First-principles data

PBE+U run on europium nickel molybdenum oxide (Eu2NiMoO6) (space group Fm-3m) finished: lattice parameter along the a axis = 7.950 angstrom
PET-OMAD-S (machine-learned potential) run on Cd2ZnSeTe2 (space group P3m1) finished: average volume per atom = 30.1 Å³ per atom
DFT (PBE) run on Mg2Zn3S4Se (space group R3m), +3% strain applied along the [11-20] axis finished: average volume per atom = 22.2 Å³ per atom
DFT (PBEsol) run on Ni3TeO6 (space group R3) (remark: not the ground state) finished: lattice parameter along the a axis = 5.088 angstrom, lattice constant c = 13.67 angstrom, ρ = 6.498 g/cm³, mean nearest-neighbour distance = 1.981 angstrom [experiment: a = 5.109, c = 13.767 Å (292 K, X-ray diffraction)]
rev-vdW-DF2 run on niobium tungsten sulfide (NbW3S8) (space group Cm), -3% strain applied along the [010] axis finished: average volume per atom = 17.7 Å³ per atom
DFT (PBEsol) run on In2AlP2As (space group P3m1) (remark: without LO-TO splitting) finished: highest optical phonon frequency at Γ = 370 cm-1
r2SCAN meta-GGA run on BiSb (space group R3m) finished: total-energy difference E − E_P4/mmm = -92.89 meV atom⁻¹
PET-MAD-S 1.6 (machine-learned potential) run on YHf2Zr (space group Pmm2), +2.4% uniaxial strain along [001] finished: minimum optical phonon frequency ω_min at the Γ point (imaginary modes negative) = 71.25 cm-1
DFT (PBEsol) run on Ag2ClI (space group P3m1) finished: ΔHf = -0.36 eV per atom
DFT (PBEsol) run on Ca-Ag-Sn compound Ca2AgSn (space group Amm2) finished: lattice parameter along the a axis = 4.846 angstrom, cell length b = 3.747 angstrom, lattice constant c = 11.79 angstrom, ρ = 4.759 g/cm³, mean nearest-neighbour distance = 3.079 angstrom
DFT-LDA run on Al2InGaO6 (space group P-3m1), on the lattice of Sc2InGaO6 finished: calculated electronic band gap = 1.54 eV
PET-OMat-S (machine-learned potential) run on LiAlCl4 (lithium aluminum chloride) (space group P-42c) finished: minimum optical phonon frequency ω_min at the Γ point (imaginary modes negative) = 48.23 cm-1
DFT (PBEsol) run on yttrium scandium gallium nitride (YSc2Ga3N6) (space group C2), (010) plane strained biaxially by +1% finished: average volume per atom = 11.1 Å³ per atom
DFT (PBE) run on tantalum molybdenum nitride (Ta3Mo3N4) (space group P4mm), +0.5% strain applied along the [110] axis finished: electronic DOS in a window of about ±0.2 eV centered on the Fermi energy = 0.341 states/eV per atom, elastic strain energy = 0.567 meV atom⁻¹, axial stress under uniaxial loading (tensile positive) = 2.859 GPa
DFT (PBEsol) run on barium strontium ruthenium oxide (BaSrRu2O6) (space group Amm2), +2.4% equibiaxial strain in (001), other strain components zero finished: electronic DOS in a window of about ±0.2 eV centered on the Fermi energy = 0.646 states/eV per atom, elastic strain energy = 17.70 meV atom⁻¹, direction-averaged in-plane stress σip (positive for tension) = 9.472 GPa
GW (G0W0 from PBE) run on SnGeS2 (space group Pmc21) finished: calculated direct band gap = 1.590 eV
DFT (PBEsol) run on chromium aluminum arsenide (Cr2AlAs) (space group P21), +3% equibiaxial strain in (100), other strain components zero (remark: doubtful) finished: mean nearest-neighbour distance = 2.417 angstrom, minimum first-shell coordination distance d_min of Al = 2.514 angstrom, longest Al–X distance (X = first-shell neighbor) = 3.133 angstrom
PET-MAD-S 1.6 (machine-learned potential) run on Nb-W-Mo compound Nb2WMo (space group Cmm2) (remark: without LO-TO splitting) finished: highest optical phonon frequency at Γ = 205 cm-1
r2SCAN meta-GGA run on Ca2NiWO6 (space group I4/m) (remark: doubtful) finished: orientationally averaged effective hole mass (harmonic average) = 0.718 mₑ
r2SCAN meta-GGA run on lithium iron phosphide (LiFe6P4) (space group P-6m2) finished: electronic DOS in a window of about ±0.4 eV centered on the Fermi energy = 0.644 states/eV per atom, spin polarisation in the vicinity of the Fermi level = -39.88 %, largest local magnetic moment (spin contribution) = 2.394 μ_B
DFT (PBE) run on rutile TiO2 (space group P42/mnm), -1% uniaxial strain along [001] (remark: without LO-TO splitting) finished: highest optical phonon frequency at Γ = 771 cm-1 [experiment: unstrained TiO2 (P42/mnm): highest zone-centre phonon 828 cm⁻¹ (300 K, polarised Raman)]
DFT (PBE) run on Ti-Pd-Hg compound TiPd2Hg (space group Fm-3m), using the TiPd2Zn cell parameters finished: electronic DOS in a window of about ±0.2 eV centered on the Fermi energy = 0.767 states/eV per atom, average Fermi velocity = 3.702 10⁵ m/s
GFN1-xTB (tight binding) run on rock-salt titanium monocarbide (space group Fm-3m), +1.5% equibiaxial strain in (001), other strain components zero finished: minimum optical phonon frequency ω_min at the Γ point (imaginary modes negative) = 333.6 cm-1
revPBE run on ZnCl2, sheet, +1% biaxial strain in its plane finished: calculated electronic band gap = 4.54 eV
DFT (PBEsol) run on PtCd2Zn (space group P4/mmm), +2% uniaxial strain along [001], other dimensions held (remark: doubtful) finished: elastic strain energy = 2.635 meV atom⁻¹, axial stress under uniaxial loading (tensile positive) = 3.216 GPa
DFT (PBE) run on ScInGa2O6 (space group P-3m1) finished: elastic stiffness constant C33 = 251.0 GPa, elastic stiffness constant C44 = 93.93 GPa, Hill-averaged Poisson ratio = 0.307, longitudinal wave velocity of the polycrystalline aggregate = 7.025 km s⁻¹, isotropic aggregate VS = 3.708 km s⁻¹, elastic Debye temperature θD = 542.5 K
r2SCAN meta-GGA run on lithium zirconium molybdenum oxide (Li2ZrMoO6) (space group R3) (remark: doubtful: it includes the strain energy of another functional's geometry) finished: ΔHf = -2.63 eV per atom
SevenNet-l3i5 (machine-learned potential) run on magnesium aluminum antimonide (Mg14AlSb) (space group P-6m2), (10-10) plane strained biaxially by -3.6% finished: average volume per atom = 22.0 Å³ per atom
SevenNet-l3i5+D3(BJ) (machine-learned potential) run on NaSbSe2 (space group R-3m) finished: average volume per atom = 24.9 Å³ per atom
PET-OMAD-S (machine-learned potential) run on galena (lead(II) sulfide), +1% strain applied along the [110] axis finished: average volume per atom = 25.8 Å³ per atom [experiment: unstrained PbS (Fm-3m): volume 26.15 Å³/atom (diffraction)]
DFT (PBEsol) run on In2ClBr (space group R-3m) (remark: without LO-TO splitting) finished: highest optical phonon frequency at Γ = 120 cm-1
BLYP run on cadmium zinc oxide (CdZnO2) (space group P3m1) finished: average volume per atom = 14.8 Å³ per atom